Calculated properties

[GGA-PBE] RbO (Immm, #71): hole mass (harmonic mean over directions) = 2.617 m_e
[GGA-PBE] HfTiGe₂Si₂ (P2, #3), m/n superlattice, m = 2, n = 2: volume = 16.1 Å³ per atom
[r2SCAN+rVV10] TaSe₂, 2D slab: density of states within about 0.2 eV of the Fermi level = 0.765 states/eV per atom
[PBE+D3(BJ)] ZrS₂, 2D slab, parallel-stacked bilayer, S on top of S: ionization potential = 6.39 eV
[DFT-LDA] C15 HfFe2 (Fd-3m): calculated band gap = 0.00 eV
[PET-OMAD-S+D3(BJ) (machine-learned potential)] ScBiSe₂Te, 2D slab, bilayer, parallel stacking, Te over Sc: binding energy of the two layers = 0.711 J/m²
[PBE+SOC] GeSe, 2D slab, two monolayers stacked with a 180° twist, germanium over hollow sites (remark: doubtful): ionization potential = 5.38 eV
[PBE+D3(BJ)] InS, 2D slab, two monolayers stacked with a 180° twist, sulfur over hollow sites: electron affinity = 4.70 eV
[MACE-MPA-0+D3(BJ) (machine-learned potential)] GaSe, 2D slab, bilayer, 180° twist, Se on top of Ga: binding energy of the two layers = 0.317 J/m²
[PET-MAD-S 1.6 (machine-learned potential)] In₂AlAs₂Sb (P3m1, #156): energy of formation = -0.36 eV per atom
[r2SCAN meta-GGA] WMoSe₂Te₂ (P3m1, #156): calculated band gap = 0.82 eV
[GGA-PBEsol] Ni₄SiGe₃ (Pm, #6): volume = 12.8 Å³ per atom
[SCAN] RbKNb₂O₆ (P4mm, #99), m/n superlattice, m = 1, n = 1 (remark: doubtful: it includes the strain energy of another functional's geometry): energy of formation = -2.79 eV per atom
[GGA-PBEsol] HfSnH₄ (R3̄m, #166): density of states within about 0.4 eV of the Fermi level = 0.269 states/eV per atom
[r2SCAN meta-GGA] TaVNbCN₂ (Amm2, #38), m/n superlattice, m = 2, n = 2: energy of formation = -0.94 eV per atom
[GGA-PBEsol] fcc Pb: volume = 30.1 Å³ per atom [experiment: volume = 30.32 Å³/atom (diffraction)]